Simulation summary

N12 run on MoO₃ in No. 9 (remark: doubtful) finished: volume per atom = 14.0 Å³/atom [experiment: MoO3 (Pnma): volume 12.69 Å³/atom (diffraction)]
PET-OMat-S (machine-learned potential) run on ScTi5Co6 in Immm finished: volume per atom = 13.6 Å³/atom
MS2 run on wolframite InTaO₄ finished: volume per atom = 12.1 Å³/atom [experiment: volume 11.98 Å³/atom (diffraction)]
MACE-MPA-0 (machine-learned potential) run on HfZr₅VSb₂ in No. 38 finished: volume per atom = 21.6 Å³/atom